Ba3Lu2S6 (I4/mmm) was studied in r²SCAN+D3(BJ), where its theoretical Eg equals 1.8 eV.

In experiments on ZrSe2 (1T, P-3m1) at ambient pressure, the band gap is 1.2 eV. rhombohedral zirconium diselenide (R-3m) (under 4 GPa pressure) was studied in r²SCAN0, where its theoretical Eg equals 1.2 eV.

Experimentally, unstrained Sc2O3 (Ia-3) has a band gap of 5.9 eV (single crystal). B-type scandia (-1.5% uniaxial strain parallel to [001]) was studied in DFT (LDA), where its theoretical Eg equals 3.5 eV.

monoclinic Pb₂MgSnSe₄ (P2/m) (+2.25% uniaxial strain parallel to [010]) was studied in HISS, where its theoretical Eg equals 0.2 eV.

When La3Al (P63/mmc) is measured, the band gap is 0 eV (a metal, no gap). Within hybrid DFT (HSE06), Ni3Sn-type La3Al (P63/mmc) is found to have a theoretical Eg of 0.0 eV.

Within CAM-B3LYP, C4N6 (Cmce) (at 4 GPa) is found to have a theoretical Eg of 6.1 eV.

Within hybrid DFT (HSE06), tetragonal Cu₄TiTe₄ (I-42m) (under 2 GPa pressure) is found to have a theoretical Eg of 1.6 eV.

tetragonal ordered AlP₀.₈As₀.₂ (I-4m2) was studied in DD-RSH-CAM, where its theoretical Eg equals 2.4 eV.

Within HISS+SOC, trigonal BaZnOSe (P3m1) is found to have a theoretical Eg of 3.3 eV.

orthorhombic ordered Si₀.₅Ge₀.₁₂₅Sn₀.₃₇₅ (Pmm2) (under 1 GPa pressure) was studied in hybrid DFT (HSE06), where its theoretical Eg equals 0.4 eV.

tetragonal ordered CdS₀.₇₅Se₀.₂₅ (I4/mmm) was studied in optB88-vdW, where its theoretical Eg equals 0.0 eV.

Sc2InN3 (P-3m1) was studied in WC, where its theoretical Eg equals 1.0 eV.

Within DFT (PBEsol), monoclinic calcium metavanadate (C2/m) is found to have a theoretical Eg of 2.8 eV.

hexagonal BaMgOPo (P6₃mc) (+3% isotropic strain within the (0001) plane) was studied in HISS+SOC, where its theoretical Eg equals 2.2 eV.

Within HISS, tetragonal CdSiN₂ (I-4m2) (remark: doubtful) is found to have a theoretical Eg of 1.3 eV.

Within mBEEF, Pd3Cu2In (P-6m2) is found to have a theoretical Eg of 0.0 eV.

Within hybrid DFT (HSE06), orthorhombic ordered Sn₀.₇₅Si₀.₂₅O₂ (Cmmm) is found to have a theoretical Eg of 3.2 eV.

Within HSEsol, tetragonal AgHg₂GaTe₄ (I-42m) is found to have a theoretical Eg of 0.6 eV.

Within LDA+U, Ba3Ti2SnO9 (P-3m1) is found to have a theoretical Eg of 2.9 eV.

cubic V₃W (Fm-3m) was studied in DFT (LDA), where its theoretical Eg equals 0.0 eV.

As measured, PbI2 (P-3m1) has a band gap of 2.32 eV (298 K, direct). Within hybrid DFT (HSE06), 6H-lead(II) iodide is found to have a theoretical Eg of 2.9 eV.

tetragonal In₅GaAs₆ (P-4m2) (in the In₅GaP₆ lattice) was studied in hybrid DFT (HSE06), where its theoretical Eg equals 1.1 eV.

As measured, TlI (Cmcm) has a band gap of 2.8 eV. Within r²SCAN+rVV10+SOC, TlI (P21/m) is found to have a theoretical Eg of 1.9 eV.

rhombohedral Na₂TiTeO₆ (R3) (-1.6% isotropic strain within the (0001) plane) was studied in hybrid DFT (HSE06), where its theoretical Eg equals 4.7 eV.

N2O (Pnma) (at 2 GPa) was studied in HSE06+D3, where its theoretical Eg equals 7.5 eV.

tetragonal ScAl₅N₆ (P-4m2) (+0.8% isotropic strain within the (110) plane) was studied in DFT (r2SCAN), where its theoretical Eg equals 3.1 eV.

tetragonal CsIn₂NbTe₄ (I-42m) was studied in GW (G0W0@r²SCAN), where its theoretical Eg equals 2.1 eV.

Within hybrid DFT (HSE06), hexagonal ordered CdCuSi₀.₅Ge₀.₅ (P-6m2) is found to have a theoretical Eg of 0.0 eV.

Sc2TiGa (P4/mmm) was studied in HSEsol, where its theoretical Eg equals 0.0 eV.

Within AM05, tetragonal ReAlGe (P4/nmm) (in the ReAlSi lattice) (remark: doubtful: the gap is so narrow that the bands may be crossed or inverted) is found to have a theoretical Eg of 0.1 eV.

tetragonal B₂NAs (P-4m2) (uniaxial [001] strain of +1.6%, laterally clamped) was studied in DFT (LDA), where its theoretical Eg equals 0.0 eV.

tetragonal Pd₂CuIn (P4/mmm) was studied in WC, where its theoretical Eg equals 0.0 eV.